When cubic CaTiO3 in Pm-3m is calculated with DFT (PBEsol), the Hill-averaged shear modulus GH is 110.8 GPa, the E_VRH is 278.1 GPa, the C11 is 366.3 GPa, the C12 is 100.8 GPa and the C44 is 98.18 GPa. As measured, CaTiO3 (Pnma) has a shear modulus of 106 GPa (ultrasonic interferometry).